First-principles data

Within GW (G0W0 from PBE), NaCl-type barium sulfide (at 0.5 GPa) is found to have a calculated bandgap energy of 3.49 eV. In the lab, BaS (Fm-3m) at ambient pressure shows a band gap of 4.0 eV.
tetragonal ordered Ge0.5Si0.5C (P-4m2) was studied in revPBE+D3(BJ), where its calculated bandgap energy equals 1.62 eV.
PbSiGe2 (P-4m2) (on the lattice of SnSiGe2) was studied in PBEsol, where its calculated bandgap energy equals 0.00 eV.
trigonal ordered In0.5Al0.5P (P3m1) was studied in GW (G0W0 from PBE), where its calculated bandgap energy equals 2.11 eV. Measurements on In0.5Al0.5P (alloy, F-43m) find a smallest direct gap of 2.61 eV (film, 6e+17 carriers per cm³, p-type cladding layer in laser structure, photoreflectance).
cubic Nb3TiC4 (Pm-3m) was studied in PBE, where its calculated bandgap energy equals 0.00 eV.
rhombohedral NaYO2 (sodium yttrium oxide) (R-3m) was studied in HSE06@PBE, where its calculated bandgap energy equals 6.09 eV.
Within PBE, trigonal SnCuPdSb (P3m1) is found to have a calculated bandgap energy of 0.00 eV.
trigonal AgW2 (P-3m1) was studied in PBEsol, where its calculated bandgap energy equals 0.00 eV.
tetragonal Al2GaP2As (I-4m2) was studied in GW (G0W0 from PBE), where its calculated bandgap energy equals 2.13 eV.
InAl2As3 (P3m1) was studied in HSE06@PBE, where its calculated bandgap energy equals 1.58 eV.
RbTlO2 (R-3m) was studied in GW (G0W0 from PBE), where its calculated bandgap energy equals 1.79 eV.
rock-salt barium selenide (-3% uniaxial strain along [111]) was studied in PBEsol, where its calculated bandgap energy equals 1.68 eV. Measurements on unstrained BaSe (Fm-3m) find a band gap of 3.7 eV.
Within WC, tetragonal AlBN2 (P-4m2) is found to have a calculated bandgap energy of 2.98 eV.
Within PBEsol, 3R-copper scandium oxide is found to have a calculated bandgap energy of 2.21 eV. As measured, it has an optical gap of 3.88 eV (3-layer polytype, powder, UV-vis absorption spectra).
NaHF2 (R-3m) (at 4 GPa) was studied in LDA, where its calculated bandgap energy equals 7.17 eV.
c-boron nitride (+2% biaxial strain in the (111) plane, other dimensions held) was studied in GLLB-SC, where its calculated bandgap energy equals 6.52 eV. Experimentally, unstrained BN (zincblende, F-43m) has a band gap of 6.4 eV (300 K).
Within AM05, orthorhombic ordered Sc0.5In0.25Al0.25N (Cmmm) is found to have a calculated bandgap energy of 0.83 eV.
B1 strontium telluride was studied in GW (G0W0 from PBE), where its calculated bandgap energy equals 2.84 eV. When it is measured, the smallest direct gap is 3.6 eV (optical spectroscopy).
hexagonal YSeH (P-6m2) (+0.8% uniaxial strain along [11-20]) was studied in GW (G0W0 from PBE), where its calculated bandgap energy equals 2.35 eV.
antifluorite Na2Se (Fm-3m) (-3% uniaxial strain along [001]) was studied in GW (G0W0 from PBE), where its calculated bandgap energy equals 3.63 eV.
cubic Al2PtLi (Fm-3m) was studied in PBEsol, where its calculated bandgap energy equals 0.00 eV.
NbPt2 (Immm) (on the lattice of VPt2) was studied in optB88-vdW, where its calculated bandgap energy equals 0.00 eV.
Within AM05, TiMoN2 (P-6m2) is found to have a calculated bandgap energy of 0.00 eV.
cesium silver bismuth chloride double perovskite was studied in HSE06@PBE, where its calculated bandgap energy equals 2.86 eV. When it is measured, the band gap is 2.77 eV (double perovskite).